Calculated properties

1. BaCo2Sn8 (Cccm): r2SCAN meta-GGA theoretical band gap 0.00 eV
2. BaIrSb$_{2}$ (R$\bar{3}$m): r²SCAN+rVV10 abs(C$_{Q}$) for Sb 86.6 MHz, max. NQR freq. (Sb) 26.0 MHz
3. AlPd$_{2}$Sr (R$\bar{3}$m): r2SCAN meta-GGA spectral width of the hyperbolic regime 0.10 eV, average interband ε₂ between 800 and 2500 nm 16
4. GaMn$_{5}$S$_{8}$ (F$\bar{4}$3m): r2SCAN meta-GGA partial DOS of Mn 3d states at E$_{F}$ per eV and Mn atom 0.43, partial DOS of Ga 4s states at E$_{F}$ per eV and Ga atom 0.008, partial DOS of Ga 4p states at E$_{F}$ per eV and Ga atom 0.021, partial DOS of S 3p states at E$_{F}$ per eV and S atom 0.42
5. CCoMgRu$_{2}$ (P4/mmm): r2SCAN meta-GGA real part of the dielectric function at 633 nm 4.1, ε$_{2}$ at 633 nm 20
6. CmSiBO$_{5}$ (P3$_{1}$): HSE06 hybrid DFT theoretical smallest direct band-gap energy E$_{g}$,dir 6.63 eV, theoretical electronic band gap E$_{g}$ with SOC included 5.96 eV
7. BiFeO3 (R-3): r²SCAN + spin-orbit coupling anisotropy constant K 1.72 MJ/m³, magneto-crystalline anisotropy energy E$_{MCA}$ 0.84 meV per magnetic atom
8. BiGePd$_{6}$ (P4/mmm): r2SCAN meta-GGA volume 16.0 Å³ per atom
9. BaY2ZnS5 (I4/mcm): r2SCAN meta-GGA convex hull distance ΔE$_{hull}$ 83 meV atom⁻¹, atomization energy per atom 5.02 eV atom⁻¹, theoretical density 4.48 g/cm³
10. Y4Bi2AsS (P2/m): r²SCAN+rVV10 formation enthalpy -1.56 eV atom⁻¹
11. As$_{2}$CdK$_{2}$Zn (Ibam): r²SCAN+rVV10 conduction-band effective mass 0.24 m0
12. FeAl6Si2 (P-62m): r2SCAN meta-GGA (remark: metallic, and in good metals electrons carry most of the heat) Pugh ratio (K/G) 1.59, P-wave velocity V$_{P}$ 7.50 km/s, sound velocity v$_{T}$ (shear mode) 4.38 km/s, average elastic wave velocity v$_{m}$ 4.86 km/s, Debye temperature 585 K, minimum lattice thermal conductivity 1.5 W m-1 K-1
13. InRu$_{4}$Sc$_{3}$ (R$\bar{3}$m): r2SCAN meta-GGA (remark: metallic, and in good metals electrons carry most of the heat) Pugh ratio (K/G) 2.30, P-wave velocity V$_{P}$ 5.51 km/s, sound velocity v$_{T}$ (shear mode) 2.89 km/s, average elastic wave velocity v$_{m}$ 3.23 km/s, Debye temperature 379 K, minimum lattice thermal conductivity 0.98 W m-1 K-1
14. Ga$_{2}$Mg$_{2}$Zn (Amm2): r2SCAN meta-GGA D(E$_{F}$) 0.30 per eV per atom
15. SrY5In6 (Immm): r2SCAN meta-GGA worst-axis ρ$_{0λ}$ 24.5 ×10⁻¹⁶ Ω m²
16. Tl3Bi3TiSe8 (R-3m): r²SCAN+rVV10 volume 29.8 Å³ per atom
17. In$_{2}$O$_{3}$ (R3m): r2SCAN meta-GGA m$_{e}$* in the ab plane 0.19 m0, electron m* (∥ c) 0.18 m0; vs experimental value: In2O3 (Ia-3): electron mass = 0.3 m_e (density-of-states), electron mass = 0.3 m_e (crystalline)
18. Y2MoCoSi2C (Cm): r2SCAN meta-GGA volume 16.5 Å³ per atom
19. GeIrTi (Ima2): r2SCAN meta-GGA 3d-projected electron count per Ti site in the occupied bands 2.9, titanium 3d band centre (filled states only, Fermi level at zero) -2.44 eV, 5d-projected electron count per Ir site in the occupied bands 8.0, iridium 5d band centre (filled states only, Fermi level at zero) -3.73 eV, 4s-projected electron count per Ge site in the occupied bands 1.4, germanium 4s band centre (filled states only, Fermi level at zero) -10.26 eV
20. Rb$_{3}$S$_{4}$Sb (Pnma): r²SCAN+rVV10 volume 32.0 Å³ per atom; vs experimental value: volume = 32.73 Å³/atom (diffraction)
21. C$_{2}$CuO$_{6}$Tl$_{2}$ (P2$_{1}$/c): r2SCAN meta-GGA electron density-of-states effective mass 15 m0, effective density of states for electrons at T = 300 K 1.5e+21 cm^-3, CB1–CB2 separation within the CBM spin channel 0.00 eV, m$_{h}$* 3.9 m0, m*$_{DOS}$,h 4.6 m0, N$_{v}$ at 300 K 2.4e+20 cm^-3
22. C18H32N4O4 (P-1): r²SCAN+rVV10 mean atoms-in-molecules (AIM) charge on C 0.43 e, mean atoms-in-molecules (AIM) charge on H 0.08 e, mean atoms-in-molecules (AIM) charge on O -1.25 e, mean atoms-in-molecules (AIM) charge on N -1.32 e
23. Al$_{7}$Rh$_{2}$Zn$_{2}$ (C2/m): r2SCAN meta-GGA real part of the dielectric function at 633 nm 0.83, ε$_{2}$ at 633 nm 31
24. Cl$_{2}$CsISn (P2$_{1}$/m): r²SCAN+rVV10 electron effective mass along the a axis 0.13 m0, electron effective mass along b 3.2 m0